EuN3Ni3 (space group Pmmm) by the learned potential PET-OMATPES, at its own relaxed structure and not DFT's → volume V after geometry optimisation with a machine-learned force field 15.78 Å3/atom, E_f (MLIP energies, MLIP-relaxed geometries) -0.233 eV per atom, ML-potential decomposition energy (negative if stable, all structures relaxed with the same potential) 129 meV per atom
CaMnO4Se (space group P21/c) by the learned potential PET-OMATPES, at its own relaxed structure and not DFT's → volume V after geometry optimisation with a machine-learned force field 14.80 Å3/atom, E_f (MLIP energies, MLIP-relaxed geometries) -1.860 eV per atom, ML-potential decomposition energy (negative if stable, all structures relaxed with the same potential) 243 meV per atom
P3Ru (space group Pnma) by the learned potential PET-MAD, at its own relaxed structure and not DFT's → volume V after geometry optimisation with a machine-learned force field 15.82 Å3/atom, E_f (MLIP energies, MLIP-relaxed geometries) -0.544 eV per atom, ML-potential decomposition energy (negative if stable, all structures relaxed with the same potential) 56 meV per atom
AsPt2 (space group Pna21) by the learned potential PET-MAD, at its own relaxed structure and not DFT's → volume V after geometry optimisation with a machine-learned force field 17.18 Å3/atom, E_f (MLIP energies, MLIP-relaxed geometries) -0.183 eV per atom, ML-potential decomposition energy (negative if stable, all structures relaxed with the same potential) 140 meV per atom
NbSb (space group P63/mmc) by the learned potential PET-MAD, at its own relaxed structure and not DFT's → volume V after geometry optimisation with a machine-learned force field 23.12 Å3/atom, E_f (MLIP energies, MLIP-relaxed geometries) -0.072 eV per atom, ML-potential decomposition energy (negative if stable, all structures relaxed with the same potential) 266 meV per atom
I6InNiTl (space group P-1) by the learned potential PET-OMat, at its own relaxed structure and not DFT's → volume V after geometry optimisation with a machine-learned force field 55.10 Å3/atom, E_f (MLIP energies, MLIP-relaxed geometries) -0.440 eV per atom, ML-potential decomposition energy (negative if stable, all structures relaxed with the same potential) 4 meV per atom
Ag2O3Se (space group P-1) by the learned potential PET-MAD, at its own relaxed structure and not DFT's → volume V after geometry optimisation with a machine-learned force field 15.47 Å3/atom, E_f (MLIP energies, MLIP-relaxed geometries) -0.523 eV per atom, ML-potential decomposition energy (negative if stable, all structures relaxed with the same potential) 33 meV per atom; vs measured: Ag2O3Se (P21/c): volume 14.53 Å³/atom (diffraction), formation enthalpy -365 kJ/mol, or -0.631 eV per atom
HfO5Zn3 (space group Pmma) by the learned potential PET-MAD, at its own relaxed structure and not DFT's → volume V after geometry optimisation with a machine-learned force field 12.05 Å3/atom, E_f (MLIP energies, MLIP-relaxed geometries) -2.232 eV per atom, ML-potential decomposition energy (negative if stable, all structures relaxed with the same potential) 145 meV per atom